DFT results

When ZnSe (Fm-3m, cubic) is calculated with HSE06, the computed band gap is 0.00 eV. In experiments on ZnSe (F-43m), the band gap is 2.58 eV (298 K).
When NiAs-type CrSb(11-20) (film 7.9 angstroms in thickness) is calculated with LDA (remark: doubtful: it includes the strain energy of another functional's geometry), the surface energy is 1.37 J/m2.
We ran PBE on the neutral As vacancy in Al₃PAs₂ (I-4m2, tetragonal) (54-atom simulation cell) (remark: doubtful: the moment doesn't fit the electron count, so bands are partly filled on this k-mesh) and found that its net spin moment of the cell is 0.555 μB and its largest spin moment on one atom is 0.026 μB.
We ran r²SCAN+D3(BJ) on 2H-WSSe (P6₃mc, hexagonal) and found that its electron effective mass is 0.51 m_e.
We ran r2SCAN on Al-site Ge (4-fold site) in PtCuAl₄ (R-3m, rhombohedral) (1/16 substitution) and found that its lattice constant a is 4.117 Å, its lattice constant c is 20.21 Å, its mean distance from the doped site to its 4 nearest neighbours is 2.519 Å and its change in volume per atom is 0.032 %.
We ran PBEsol on the (001) surface of rock-salt ScS (Fm-3m) (10.3 Å film) and found that its surface energy is 0.65 J/m2.
We ran PBEsol on Mo substituting for Nb in NbGa3 (I4/mmm) (11.1% Mo) and found that its density of states within about 0.4 eV of the Fermi level is 0.231 states/eV per atom.
When rhombohedral LiNbO₃ (R3c, rhombohedral) is calculated with MACE-MPA-0 (machine-learned potential), the volume is 11.2 Å³/atom. As measured, LiNbO3 (R3c) has a volume of 10.63 Å³/atom (293 K, diffraction).
We ran r2SCAN on Ni-site Au (site 2 of 3) in Ni₃Cu₃Al₂ (P-4m2, tetragonal) (1/12 substitution) and found that its substitution energy is 0.58 eV.
When a neutral As self-interstitial in Ga₂AsSb (P3m1, trigonal) (36 atoms per supercell, pure elements as reference) is calculated with PBE (remark: doubtful: it includes the strain energy of another functional's geometry), the formation energy is 2.45 eV.
When Ga₃NSb₂(100) (I-4m2, tetragonal) (film 5.8 angstroms in thickness) is calculated with r2SCAN, the work function is 4.53 eV.
When the (001) surface of BaAg2SnSe4 (I222) (12.9 Å film) is calculated with HSE06@PBE, the computed band gap is 1.41 eV. In the lab, bulk BaAg2SnSe4 (orthorhombic, I222) shows a band gap of 1.42 eV.
We ran r2SCAN on S-site P in PtS₂ (P-3m1, trigonal) (-0.8% (0001) epitaxial strain, dopant fraction 1/18) (remark: doubtful) and found that its net spin moment of the cell is 0.460 μB and its largest spin moment on one atom is 0.080 μB.
We ran SevenNet-l3i5+D3(BJ) (machine-learned potential) on the neutral N vacancy (site 2 of 8) in Ge₄SnSiN₈ (P1, triclinic) (28 atoms per supercell, pure elements as reference) and found that its formation energy is 2.12 eV.
When PbSnSeTe(11-20) (R3m, rhombohedral) (film 8.8 angstroms in thickness) is calculated with r2SCAN, the electron affinity is 3.74 eV.
We ran PBE on ZrTiO₄(110) (Pmc2₁, orthorhombic) (film 7.2 angstroms in thickness) and found that its ionization potential is 7.45 eV.
When NaAlO₂(010) (Pna2₁, orthorhombic) (film 3.5 angstroms in thickness) is calculated with PBE, the surface energy is 1.34 J/m2.
We ran HSE06 on a 2D slab of GaS and found that its ionization potential is 6.72 eV.
When N-site Cl in Al₆C₃N₂ (R-3m, rhombohedral) (1/6 substitution) is calculated with r2SCAN (remark: doubtful: the moment doesn't fit the electron count, so bands are partly filled on this k-mesh), the computed widest gap near the Fermi level is 0.653 eV and the computed gap between filled and empty levels is 0.000 eV.
When NaMgAs(101) (P4/nmm, tetragonal) (film 11.2 angstroms in thickness) is calculated with LAK (remark: doubtful: it includes the strain energy of another functional's geometry), the surface energy is 0.83 J/m2.
We ran PBE on P-site Si (site 2 of 2) in Ga₈P₇As (F-43m, cubic) (7.14% Si doping) (remark: doubtful) and found that its net spin moment of the cell is 0.211 μB and its largest spin moment on one atom is 0.034 μB.
We ran PBE on Pb₂ZrTiO₆ (Pmm2, orthorhombic) (remark: doubtful) and found that its lattice constant c is 4.451 Å.
We ran PET-OMat-S (machine-learned potential) on HfMoN₂ (P-6m2, hexagonal) and found that its formation energy is -0.89 eV/atom.
When CdGeN₂(11-20) (P3m1, trigonal) (film 6.6 angstroms in thickness) is calculated with WC, the electron affinity is 4.88 eV.
When W₂S₃Te (Pmn2₁, orthorhombic) is calculated with PBE+D3(BJ), the lowest optical phonon at the zone centre (negative if imaginary) is 26.71 cm⁻¹.
When Lu₃GaO₆ (R-3, rhombohedral) is calculated with r2SCAN, the hole mass (harmonic mean over directions) is 2.033 m_e, the shear modulus (Hill average) is 72.77 GPa, the Young's modulus (Hill average) is 191.5 GPa, the elastic constant C11 is 294.6 GPa, the elastic constant C12 is 112.4 GPa and the elastic constant C13 is 131.2 GPa.
When a neutral H interstitial in 2H-SiC (P6₃mc, hexagonal) (48-atom simulation cell) is calculated with PBE, the computed widest gap near the Fermi level is 1.351 eV and the computed gap between filled and empty levels is 0.327 eV. Experimentally, undoped SiC (2H, P63mc) has a band gap of 3.2 eV.
We ran PBEsol on Ge substituting for Al in Ti2AlN (P63/mmc) (1 in 8) and found that its density of states within about 0.4 eV of the Fermi level is 0.435 states/eV per atom.
We ran PBEsol on As substituting for P (next to 3 Fe and 6 Ni) in FeNiP (P-62m) (11.1% As) and found that its density of states within about 0.4 eV of the Fermi level is 0.643 states/eV per atom, its spin polarisation near the Fermi level is -50.45 %, its net spin moment of the cell is 10.9 μB and its largest spin moment on one atom is 1.323 μB.
We ran r2SCAN on Zr substituting for Hf in HfTiSi4 (F222) (1 in 6) (remark: doubtful: it includes the strain energy of another functional's geometry) and found that its substitution energy is -0.05 eV.
When orthorhombic WP₂(010) (film 11.2 angstroms in thickness) is calculated with LDA (remark: doubtful: it includes the strain energy of another functional's geometry), the surface energy is 1.83 J/m2.
When WN (P6₃mc, hexagonal) is calculated with SevenNet-0 (machine-learned potential), the volume is 11.9 Å³/atom. In experiments on WN (P-6m2), the volume is 10.23 Å³/atom (diffraction).